Simulation summary

Within MS2, NaSc(SeO3)2 [Pnma] is found to have a volume of 14.4 Å³/atom. Experiment gives NaSc(SeO3)2 (Pnma) a volume of 14.24 Å³/atom (298 K, diffraction).
manganese tetraboride [P2_1/c] was studied in vdW-DF3-opt2, where its spin moment of Mn equals 0.00 μB.